DFT results

HSE06 run on HfPbSc₂O₆ (R3, #146) finished: computed largest gap near E_F = 4.288 eV, computed highest occupied to lowest unoccupied eigenvalue gap = 4.288 eV
DD-RSH-CAM run on AcOCl (P4/nmm, #129), neutral missing Ac atom (VAc), 24 atoms per supercell finished: computed largest gap near E_F = 2.491 eV, computed highest occupied to lowest unoccupied eigenvalue gap = 1.305 eV, net spin magnetisation per cell = 3 μB, largest local magnetic moment (spin contribution) = 0.640 μB
revM11 run on alpha-UO₃ (P3̄m1, #164) finished: computed largest gap near E_F = 8.503 eV, computed highest occupied to lowest unoccupied eigenvalue gap = 8.503 eV; vs observed: UO3 (P-3m1): band gap = 2.26 eV (film, UV-vis spectroscopy)
HSE06 run on SnCa₂O₄ (Pbam, #55), Mo substitutional on Ca (MoCa), 1 out of 8 (remark: doubtful: the moment doesn't fit the electron count, so bands are partly filled on this k-mesh) finished: computed largest gap near E_F = 1.801 eV, computed highest occupied to lowest unoccupied eigenvalue gap = 0.000 eV, net spin magnetisation per cell = 2.778 μB, largest local magnetic moment (spin contribution) = 2.448 μB; vs observed: undoped SnCa2O4 (Pbam): band gap = 5.05 eV
HSE06 run on InBa₂SbSe₅ (P2₁, #4), Al substitutional on In (AlIn), doped with 16.7% aluminum finished: computed largest gap near E_F = 1.506 eV, computed highest occupied to lowest unoccupied eigenvalue gap = 1.506 eV; vs observed: undoped InBa2SbSe5 (Cmc21): band gap = 1.92 eV (powder)
HSE06+D3(BJ) run on SiSTe (P1̄, #2), Pb substitutional on Si (PbSi), 1 out of 12 finished: computed largest gap near E_F = 1.744 eV, computed highest occupied to lowest unoccupied eigenvalue gap = 1.744 eV
HSE06 run on wurtzite ZnO (P6₃mc, #186), Cr substitutional on Zn (CrZn), 1 out of 24 (remark: doubtful: the moment doesn't fit the electron count, so bands are partly filled on this k-mesh) finished: computed largest gap near E_F = 1.168 eV, computed highest occupied to lowest unoccupied eigenvalue gap = 0.000 eV, net spin magnetisation per cell = 3.75 μB, largest local magnetic moment (spin contribution) = 3.410 μB; vs observed: undoped ZnO (P63mc): band gap = 3.2 eV (bulk)
vdW-DF2 run on MgCN₂ (R3̄m, #166), Te substitutional on Mg (TeMg), 1 out of 8 finished: computed largest gap near E_F = 1.466 eV, computed highest occupied to lowest unoccupied eigenvalue gap = 1.466 eV